As2AuBaNb [I-4m2, tetragonal]; r²SCAN-L (remark: doubtful: it includes the strain energy of another functional's geometry); ΔHf: -0.64 eV per atom
sodium tellurate(VI) [I-42m, tetragonal]; HSE; calculated Eg: 4.67 eV
Cr2Ir [Cmcm, orthorhombic]; HISS; electronic density of states near the Fermi level (within about 0.2 eV): 0.466 states/eV per atom
3R-gallium monoselenide; r²SCAN+rVV10; calculated Eg: 1.40 eV; vs measured: band gap 2.0 eV
alpha-quartz germanium oxide [P3121, trigonal], +1.5% biaxial strain in the (0001) plane; SG4; static k value: 6.2; vs measured: unstrained GeO2 (P42/mnm): static permittivity 14.5 (single crystal, in the basal plane, infrared reflectance)
Nb2Ta2V [C2/m, monoclinic]; r²SCAN (remark: without LO-TO splitting); highest Γ-point phonon frequency: 193 1/cm
Ca2LiNSe [P4/mmm, tetragonal]; GGA-PBEsol; Debye temperature (elastic): 485.7 K
ScZrRuFe [F-43m], -2.25% biaxial strain in the (001) plane, other dimensions held; PET-OMat-S (machine-learned potential); E(ε) − E(0): 18.70 meV per atom; direction-averaged in-plane stress σip (positive for tension): -8.675 GPa
CGaSc2Zr [P4/mmm, tetragonal]; GGA-PBEsol; in-plane ρ0 × λ (⊥ c): 23.82 10⁻¹⁶ Ω m²; ρλ along the c-axis: 16.16 10⁻¹⁶ Ω m²; Poisson's ratio νH in the Hill approximation: 0.190; longitudinal sound speed in the polycrystalline material: 7.026 km s⁻¹; transverse sound velocity vt of the polycrystalline aggregate: 4.346 km s⁻¹; Debye temperature (elastic): 550.5 K
Mn3Pt [P63/mmc]; HSE12s; calculated Eg: 0.00 eV; vs measured: Mn3Pt (cubic L1_2, Pm-3m): band gap 0 eV (metallic, no gap)
Ba4InP4Tl3 [Cm, monoclinic]; optPBE-vdW; volume per atom: 33.1 Å3/atom
VW [Pm-3m]; DFT-LDA; volume per atom: 13.8 Å3/atom
B3NP2 [Imm2, orthorhombic], -3% uniaxial strain along [010]; M11-L; calculated Eg: 1.13 eV
Si2N2O [Cmc21], +3.38% shear strain between [001] and [100]; GGA-PBEsol; E(ε) − E(0): 2.454 meV per atom; stress in shear: 1.943 GPa
PtNi2Co3 [P4/mmm], on the lattice of PtNi2Al3; GGA-PBEsol; electronic density of states near the Fermi level (within about 0.2 eV): 1.660 states/eV per atom; spin polarisation in the vicinity of the Fermi level: -80.64 %; maximum local spin moment: 1.939 Bohr magnetons
Au6In [P4/mmm, tetragonal]; GGA-PBEsol; incompressibility: 135 GPa
Be2CdMgSe4 [I-4, tetragonal]; PET-OMat-S (machine-learned potential); ΔHf: -0.84 eV per atom
Mo4AlPt3 [Amm2]; HSE03+SOC; calculated Eg: 0.00 eV
alpha-Ti [P63/mmc], +5.4% shear strain between [0001] and [11-20]; PBEsol+DMFT; long-time d-shell moment in the paramagnet (maximum over sites): 0.156 Bohr magnetons; instantaneous d-shell moment (maximum over sites): 1.680 Bohr magnetons; quasiparticle mass enhancement 1/Z: 1.214
AsPRu [Pmn21, orthorhombic]; HSE; calculated direct band gap: 1.687 eV
BeZn2S2Se [P3m1]; r²SCAN; hole effective mass (harmonic mean over directions): 0.395 m0
Cl3I3In2Pb [P1, triclinic]; DSH; calculated Eg: 2.76 eV
Co2Mo [Fd-3m, cubic]; DFT-LDA; net magnetic moment μ: 0.24 μ_B/atom
BaAgI2Br [C2]; GGA-PBEsol; ΔHf: -1.40 eV per atom
LuZr4 [I4/m]; PET-OMat-S (machine-learned potential); ΔHf: 0.07 eV per atom
AgAl6IrNi2Pt2 [I4mm, tetragonal]; DFT-LDA; electronic density of states near the Fermi level (within about 0.4 eV): 0.338 states/eV per atom
HfO6TaV [P42nm, tetragonal]; r²SCAN; net magnetic moment μ: 0.22 μ_B/atom
BiLaO2Te [I4mm, tetragonal]; DFT-LDA; volume per atom: 20.1 Å3/atom
CoLu6Ni4Rh [I4/mmm, tetragonal]; HSE (remark: doubtful); volume per atom: 18.9 Å3/atom
ZrWSn2Se4S4 [P-1]; r²SCAN+D3(BJ)-ATM; calculated Eg: 0.00 eV
Ca2ScO3Cl [P4/nmm]; LMBJ; calculated Eg: 5.48 eV
GaIrRuV [F-43m, cubic], at 4.5 GPa; r²SCAN+rVV10; electronic density of states near the Fermi level (within about 0.2 eV): 0.661 states/eV per atom; mean carrier speed at the Fermi energy: 1.825 10⁵ m/s; spin polarisation in the vicinity of the Fermi level: 97.21 %; maximum local spin moment: 1.059 Bohr magnetons